Computed values

trigonal Cd2Al2Se3Te2 (space group P-3m1) / vdW-DF / volume 30 Å³/atom
ThCr2Si2-type LaCo2Si2 (space group I4/mmm) / HSE06 hybrid DFT / theoretical band gap 0.0 eV
tetragonal VBPO (space group P4/nmm) / DFT (PBEsol) / density of states within about 0.2 eV of the Fermi level 0.486 states/eV per atom / spin polarisation near the Fermi level 44.00 % / largest spin moment on one atom 2.077 μB
tetragonal SrCuSF (space group P4/nmm) / HSE06 hybrid DFT / theoretical smallest direct gap 2.825 eV [observed: band gap 3.1 eV]